crystal & space group & system & functional & remark & result & experiment \\
\hline
ordered Zr0.5Ti0.5W2Mo3 & C2/m, monoclinic & - & optB88-vdW & - & density of states within about 0.4 eV of the Fermi level 0.644 states/eV per atom & - \\
Y2NiZnC & P4/mmm, tetragonal & - & DFT-PBEsol & - & phonon-limited resistivity at 300 K 35.5 μΩ cm & - \\
Nb3Ti2Mo & Amm2, orthorhombic & in the Nb3W2Mo lattice & DFT-HSE06 & - & computed band gap 0.00 eV & - \\
Sr6SnSiNF & F-43m & - & DFT-HSE06 & - & formation energy -1.10 eV per atom & - \\
Al4N3P & Pm & - & DFT-HSE06 & - & computed smallest direct gap 1.439 eV & - \\
CdIn2SiAs4 & I-42m, tetragonal & - & mBEEF & doubtful: it includes the strain energy of another functional's geometry & formation energy -0.26 eV per atom & - \\
TaW4N5 & Amm2, orthorhombic & - & DFT-PBEsol & - & density of states within about 0.2 eV of the Fermi level 0.434 states/eV per atom; shear modulus (Hill average) 190.1 GPa; Young's modulus (Hill average) 491.9 GPa; Poisson's ratio (Hill average) 0.293; longitudinal speed of sound in a polycrystal 6.352 km/s; transverse speed of sound in a polycrystal 3.435 km/s & - \\
bismuth selenobromide & P6_3mc, hexagonal & under biaxial strain of +0.75% in the (0001) plane & RS-DDH+SOC & - & computed smallest direct gap 1.182 eV & BiSeBr (Pnma): smallest direct gap 1.54 eV (film, room-temperature photoluminescence peak) \\
pseudowollastonite-type strontium metasilicate & - & under biaxial strain of -0.8% in the (100) plane & DFT-r2SCAN & - & lowest optical phonon at the zone centre (negative if imaginary) 90.77 cm⁻¹ & - \\
Mg2PbGeSb4 & I-4, tetragonal & - & r²SCAN0+SOC & - & volume 33.1 Å³ per atom & - \\
MnAu5 & Cmmm, orthorhombic & - & DFT-HSE06 & - & magnetic moment 0.79 μB per atom & - \\
Y2AsN & P4/mmm, tetragonal & under an applied pressure of 5 GPa & DFT-PBEsol & - & volume 18.5 Å³ per atom & - \\
Mo3TiC2Ge2 & P3m1 & on the lattice of Nb3TiC2Ge2 & HSE03 & - & computed band gap 0.00 eV & - \\
Ba2Cu2Cd2S5 & C2/m, monoclinic & +2% [001] uniaxial strain, lateral dimensions fixed & DFT-r2SCAN & - & static dielectric constant 14.9 & - \\
Nb3In & P4/mmm, tetragonal & - & MS-B86bl & - & volume 18.7 Å³ per atom & Nb3In (Pm-3n): volume 18.64 Å³/atom (diffraction) \\
AlPS2TeSe & P1 & - & DFT-PBEsol & - & static dielectric constant 10.7 & - \\